Computed values

orthorhombic lanthanum scandate / optB86b-vdW / unit-cell edge length a: 5.790 Å / lattice constant b: 8.078 Å / lattice parameter c: 5.669 Å; vs expt.: a = 5.791, b = 8.095, c = 5.68 Å (diffraction, on the paper's own axes)